WC-type vanadium carbide; r²SCAN; volume per atom: 9.3 Å³ per atom; vs experiment: VC (Fm-3m): volume = 9.14 Å³/atom (diffraction)
SrPb₂Sn₃Se₉ in C2; GGA-PBEsol; volume per atom: 30.7 Å³ per atom